Calculated properties

With r²SCAN+rVV10, we obtain for BaSr2B2N4 (space group I4/mmm) a formation energy per atom of -1.23 eV atom⁻¹.

Calculations on KNaO (potassium sodium oxide) (space group C2/c) with hybrid DFT (HSE06) yield a formation energy per atom of -1.04 eV atom⁻¹.

With DFT (r2SCAN), we obtain for Ca2CoAlO5 (calcium cobalt aluminum oxide) (space group P1) a formation energy per atom of -2.72 eV atom⁻¹.

Calculations on Ba3ScS4Br (space group I4/mcm) with DFT-PBE yield a formation energy per atom of -2.07 eV atom⁻¹.

With r²SCANh, we obtain for HgZr2O4F2 (space group C2/m) a formation energy per atom of -3.10 eV atom⁻¹.

With r²SCAN+rVV10, we obtain for CaCdS2 (calcium cadmium sulfide) (space group R-3m) a formation energy per atom of -1.60 eV atom⁻¹.

With DFT (r2SCAN), we obtain for K2Be5H12 (potassium beryllium hydride) (space group P1) (no spin) a formation energy per atom of -0.20 eV atom⁻¹.

Calculations on K2FeSiO4 (space group Pc) with DFT (r2SCAN) yield a formation energy per atom of -2.22 eV atom⁻¹.

Calculations on AgTaS3 (silver tantalum sulfide) (space group Cmcm) with rev-vdW-DF2 yield a formation energy per atom of -0.75 eV atom⁻¹.

With DFT-PBE, we obtain for Rb2HoIO6 (space group Fm-3m) a formation energy per atom of -1.61 eV atom⁻¹.

Calculations on TaCo2 intermetallic (space group Fd-3m) (no spin) with DFT (r2SCAN) yield a formation energy per atom of -0.04 eV atom⁻¹.

With DFT (r2SCAN), we obtain for CaPt4In2 intermetallic (space group I4/mcm) (no spin) a formation energy per atom of -0.68 eV atom⁻¹.

With DFT (r2SCAN), we obtain for Li4BaTe3 (lithium barium telluride) (space group R-3m) a formation energy per atom of -1.41 eV atom⁻¹.

Calculations on LiAuI4 (lithium gold iodide) (space group P21/c) with optB86b-vdW yield a formation energy per atom of -0.43 eV atom⁻¹.

With DFT-PBE, we obtain for LiB6 (lithium boride) (space group F-43m) a formation energy per atom of -0.04 eV atom⁻¹.

With DFT-PBE, we obtain for W2IrB2 (tungsten iridium boride) (space group Immm) a formation energy per atom of -0.32 eV atom⁻¹.

Calculations on NHCl4 (space group P-1) with r²SCAN+D4 yield a formation energy per atom of 0.02 eV atom⁻¹.

Calculations on PdIF (space group Pc) with r²SCAN+rVV10 yield a formation energy per atom of -0.78 eV atom⁻¹.

Calculations on LiAl(SO4)2 (space group P-4) with hybrid DFT (HSE06) yield a formation energy per atom of -1.92 eV atom⁻¹.

Calculations on Na2SiSe3 (space group Cmc21) with DFT (r2SCAN) yield a formation energy per atom of -0.98 eV atom⁻¹.

With PBE+U, we obtain for rock-salt CoO a formation energy per atom of -1.18 eV atom⁻¹. As measured, it has a formation enthalpy of -237.9 kJ/mol.

Calculations on Na3Hg2 intermetallic (space group P42/mnm) with DFT (r2SCAN) yield a formation energy per atom of -0.23 eV atom⁻¹. As measured, Na3Hg2 (P42/mnm) has a formation enthalpy of -86.4 kJ/mol (at 291 K).

With DFT (r2SCAN), we obtain for Ni5Be3 intermetallic (space group P4/mmm) a formation energy per atom of -0.28 eV atom⁻¹.

Calculations on Ni2SeS (space group P-6m2) with DFT-PBE yield a formation energy per atom of -0.24 eV atom⁻¹.

Calculations on NaEu3GdS5 (sodium europium gadolinium sulfide) (space group Cm) with DFT-PBE yield a formation energy per atom of -2.04 eV atom⁻¹.

With DFT (r2SCAN), we obtain for antiperovskite Ca3SnO a formation energy per atom of -1.81 eV atom⁻¹.

Calculations on RhPd2PtZn4 (space group I4/mmm) with DFT (r2SCAN) yield a formation energy per atom of -0.60 eV atom⁻¹.

Calculations on K2NaCrAs2 (potassium sodium chromium arsenide) (space group C2/m) with DFT (r2SCAN) yield a formation energy per atom of -0.45 eV atom⁻¹.

With r²SCAN+U, we obtain for Al3MoO6 (aluminum molybdenum oxide) (space group R3) a formation energy per atom of -2.96 eV atom⁻¹.

With DFT-PBE, we obtain for Rb2Hg3Te4 (rubidium mercury telluride) (space group Ibam) a formation energy per atom of -0.50 eV atom⁻¹.

Calculations on orthorhombic CaCl2 (space group Pnnm) with DFT (r2SCAN) yield a formation energy per atom of -2.74 eV atom⁻¹. Experimentally, it has a formation enthalpy of -795.4 kJ/mol (298 K).

Calculations on AlP3O9 (space group P-6c2) with DFT (r2SCAN) yield a formation energy per atom of -2.53 eV atom⁻¹.